Calculated properties

Formula  Symmetry  System  experimental value  Method  Remark  Result
C<sub>6</sub>H<sub>8</sub>Cl<sub>6</sub>Cu<sub>2</sub>N<sub>4</sub>  P-1  -  -  DFT (LDA)  not the ground state  magnetization M 0.00 μB/atom
TiPdGe  F-43m  -  -  SevenNet-0 (machine-learned potential)  -  VRH shear modulus G 12.64 GPa; VRH Young's modulus 36.67 GPa; E − E(Pnma) 92.02 meV/atom; ν (Hill average) 0.450; polycrystalline longitudinal elastic wave velocity v<sub>l</sub> 4.437 km s⁻¹; transverse elastic wave velocity in the polycrystal 1.333 km s⁻¹
In<sub>5</sub>BP<sub>6</sub>  C2/m  -  -  DFT-PBEsol  -  average B-site bond length (6 nearest neighbors) 2.348 Å
Ca<sub>3</sub>InNSb<sub>2</sub>  Immm  -  -  MS1  -  mean atomic volume 25.4 A^3/atom
Nb2S5  Pmma  -  -  HLE17  -  electronic density of states near the Fermi level (within about 0.4 eV) 0.558 states/eV per atom
Nb<sub>5</sub>MoPt<sub>4</sub>  P4/mmm  -  -  SevenNet-l3i5 (machine-learned potential)  -  elastic constant C<sub>11</sub> 256.7 GPa; elastic constant C<sub>12</sub> 262.5 GPa; elastic constant C<sub>13</sub> 202.5 GPa; elastic constant C<sub>33</sub> 357.2 GPa; elastic constant C<sub>44</sub> 61.01 GPa
NbAs<sub>2</sub> (niobium diarsenide)  C2/m  -  a = 9.356, b = 3.383, c = 7.797 Å (powder X-ray diffraction, on the paper's own axes), density = 7.41 g/cm³ (monoclinic)  DFT-r2SCAN  -  length of lattice vector a 9.371 Å; b-axis length 3.415 Å; c 7.836 Å; crystallographic density D<sub>x</sub> 7.386 g/cm³; average nearest-neighbor distance 2.609 Å; angle between the a and c axes of the conventional cell 119.5 deg
TiNb<sub>3</sub>CN<sub>3</sub>  P3m1  uniaxial [11-20] strain of -3.6%, laterally clamped  -  DFT-PBEsol  -  electronic density of states near the Fermi level (within about 0.2 eV) 0.388 states/eV per atom; E<sub>strain</sub> 21.18 meV/atom; σ<sub>uniaxial</sub> (tensile > 0) -18.32 GPa
VSe<sub>2</sub> (vanadium(IV) selenide)  R3m  at 0.5 GPa  -  DFT-r2SCAN  -  magnetization M 0.33 μB/atom
TiNbPt<sub>14</sub>  P-1  -  -  DFT-HSE06  -  mean atomic volume 15.2 A^3/atom
C18H22Al2O4Se2  P-1  -  -  DD-r²SCANH  -  calculated band gap E<sub>g</sub> 6.70 eV
Ni<sub>2</sub>BiCuIn<sub>8</sub>  P422  -  -  DFT-PBEsol  -  mean atomic volume 21.0 A^3/atom
AgInTe<sub>2</sub> (silver indium ditelluride)  P3m1  (0001) plane strained biaxially by -0.8%  -  DFT-r2SCAN  -  electronic density of states near the Fermi level (within about 0.2 eV) 0.119 states/eV per atom
Ta<sub>4</sub>TiCrFe<sub>2</sub>  P4/mmm  same cell size and shape as Ta<sub>4</sub>TiNbFe<sub>2</sub>  -  PBEsol+DMFT  -  long-time d-shell moment in the paramagnet (maximum over sites) 0.459 μB; largest instantaneous d-electron local moment 1.819 μB; ratio of the quasiparticle effective mass to the band mass 1.458
ZrNi<sub>3</sub>Ge<sub>2</sub>  P6<sub>3</sub>/mmc  -  -  DFT-r2SCAN  -  electronic density of states near the Fermi level (within about 0.4 eV) 0.599 states/eV per atom
NaBaVF<sub>6</sub>  P312  -  -  TASK  -  maximum spin magnetic moment on a single atom 1.969 μB
Pb5Se4Te  I4/m  -  -  DFT-PBEsol  -  elastic constant C<sub>33</sub> 128.4 GPa; elastic constant C<sub>44</sub> 15.85 GPa; ν (Hill average) 0.265; polycrystalline longitudinal elastic wave velocity v<sub>l</sub> 3.273 km s⁻¹; transverse elastic wave velocity in the polycrystal 1.850 km s⁻¹; Debye temperature (elastic) 198.4 K
Au2CuSn  P4/mmm  -  -  r²SCAN+rVV10  -  ΔE<sub>f</sub> 0.03 eV/atom
CsKNaSb  P-3m1  -  -  DFT-PBEsol  -  CBM effective mass 0.14 m₀
ordered Zn<sub>4</sub>Al<sub>0.5</sub>Ga<sub>0.5</sub>  C2/m  ε<sub>biax</sub> = -1.5% in the (001) plane, all other strains zero  -  DFT (LDA)  -  electronic density of states near the Fermi level (within about 0.2 eV) 0.285 states/eV per atom
InAl<sub>5</sub>As<sub>4</sub>Sb<sub>2</sub>  P3m1  -  -  DFT-r2SCAN  -  VRH shear modulus G 34.84 GPa; VRH Young's modulus 88.42 GPa; elastic constant C<sub>11</sub> 112.5 GPa; elastic constant C<sub>12</sub> 42.07 GPa; elastic constant C<sub>13</sub> 31.78 GPa; elastic constant C<sub>33</sub> 138.8 GPa
CuBi<sub>2</sub>F<sub>8</sub>  C2/m  -  -  DFT-PBEsol  doubtful  length of lattice vector a 14.96 Å
CsTlMnCl<sub>4</sub>Br<sub>2</sub>  I-4m2  -  -  DFT-HSE06  -  ΔE<sub>f</sub> -1.21 eV/atom
Y<sub>3</sub>ScO<sub>6</sub>  R3  under uniaxial strain of +1.6% in the [0001] direction  -  DFT-HSE06  -  calculated lowest direct bandgap 6.457 eV; E<sub>strain</sub> 1.689 meV/atom; σ<sub>uniaxial</sub> (tensile > 0) 2.490 GPa
ordered Hf<sub>3</sub>Sn<sub>0.5</sub>Si<sub>0.5</sub>  Pm-3  same cell size and shape as Hf<sub>6</sub>WSi  -  PET-OMAD-S (machine-learned potential)  -  VRH shear modulus G 51.62 GPa; VRH Young's modulus 136.3 GPa; elastic constant C<sub>11</sub> 244.8 GPa; elastic constant C<sub>12</sub> 66.82 GPa; elastic constant C<sub>44</sub> 35.26 GPa; ν (Hill average) 0.320
In4Ga2P3As3  P-4m2  -  -  PET-MAD-S 1.6 (machine-learned potential)  without LO-TO splitting  ω<sub>max</sub>(Γ) 337 cm⁻¹
Hf2PtNiSi4  Pm  -  -  PET-OMat-S (machine-learned potential)  -  K<sub>0</sub> 152 GPa
TaZn7  Fm-3m  +3% uniaxial strain along [111]  -  DFT-PBEsol  -  calculated band gap E<sub>g</sub> 0.00 eV
Al<sub>2</sub>B<sub>3</sub>N<sub>5</sub>  I-4m2  -  -  revTPSS  -  mean atomic volume 7.6 A^3/atom
MgZnSe2  I-42d  -  -  DFT-r2SCAN  -  mean atomic volume 24.4 A^3/atom
LuAu2  P6/mmm  +1.2% uniaxial strain along [0001]  -  DFT-HSE06  -  electronic density of states near the Fermi level (within about 0.2 eV) 0.500 states/eV per atom; mean Fermi velocity ⟨v<sub>F</sub>⟩ 7.052 10⁵ m/s
Ca5Au4Al  P4/mmm  on the lattice of Ca5Au4In  -  DFT-PBEsol  -  electronic density of states near the Fermi level (within about 0.2 eV) 0.696 states/eV per atom